DFT results

SevenNet-l3i5 (machine-learned potential) gives tetragonal lanthanum zinc oxide (La2ZnO2) (I4/mmm, tetragonal) a G_Hill of 9.82 GPa, a modulus of elasticity (Hill average) of 27.28 GPa, a C11 of 68.64 GPa, a C12 of 51.06 GPa, a C13 of 30.18 GPa and a C33 of 39.15 GPa.
r2SCAN gives RuCo8 (I4/mmm) (remark: without LO-TO splitting) a highest-frequency Γ mode without LO–TO splitting of 277 1/cm.
PET-OMat-S (machine-learned potential) gives tetragonal Ag2CdSiS4 (I-42m, tetragonal) a C44 of 23.35 GPa, an isotropic Poisson ratio (VRH) of 0.361, a longitudinal sound velocity vl (polycrystalline) of 4.269 km/s, a S-wave velocity of the polycrystalline material of 1.993 km/s and a Debye temperature from elastic constants of 235.7 K.
PET-OMat-S (machine-learned potential) gives orthorhombic Ba-Sr-Ag compound BaSrAg4 (Immm, orthorhombic) (remark: without LO-TO splitting) a highest-frequency Γ mode without LO–TO splitting of 131 1/cm.
rVV10 gives monoclinic copper chloride (CuCl3) (C2/m, monoclinic) (-3.6% uniaxial strain along [001]) a highest phonon frequency at q = 0 for the cell used in the calculation of 275.9 1/cm, a largest atomic spin magnetic moment of 0.671 μ_B, a strain energy Es of 2.192 meV/atom and a uniaxial stress (+ tensile, − compressive) of -0.921 GPa.
r2SCAN gives ZrSc2Pt3Pd3In3 (Imm2) (+2% biaxial strain in the (100) plane) a unit-cell edge length a of 4.547 Å, a b lattice parameter of 14.20 Å, a unit-cell edge length c of 6.683 Å, a ρ of 11.01 g/cm³, a ⟨dNN⟩ of 2.815 Å and a distance from platinum to the closest atom in its first coordination shell of 2.796 Å.
HSE06 gives hexagonal rubidium scandium oxide (RbScO2) (P63/mmc, hexagonal) a computed smallest valence-to-conduction band gap at the same k-point of 5.557 eV.
PBEsol gives orthorhombic rubidium lithium hafnium selenide (Rb2Li2HfSe4) (C222, orthorhombic) a static dielectric constant ε0 of 9.4.
r2SCAN predicts that tetragonal Sn2CSi5 (P-42m, tetragonal) has a ρ of 3.996 g/cm³, a ⟨dNN⟩ of 2.202 Å, a unit-cell edge length a of 5.388 Å, a unit-cell edge length c of 5.580 Å and a C-site bond length averaged over the 4 nearest neighbours of 2.027 Å.
r²SCAN+D4 predicts that tetragonal Cu2SiO4 (I-42d, tetragonal) has a net magnetization of 0.29 μB/atom.
r2SCAN gives t-lanthanum vanadate (at 3 GPa) (remark: without LO-TO splitting) a highest-frequency Γ mode without LO–TO splitting of 901 1/cm. In the lab, LaVO4 (P21/c) at ambient pressure shows a highest zone-centre phonon of 882 cm⁻¹ (single crystal, polarized Raman).
TPSS predicts that Ga5Al3Sb4As4 (Amm2) (remark: doubtful: it includes the strain energy of another functional's geometry) has a formation energy per atom of -0.23 eV atom⁻¹.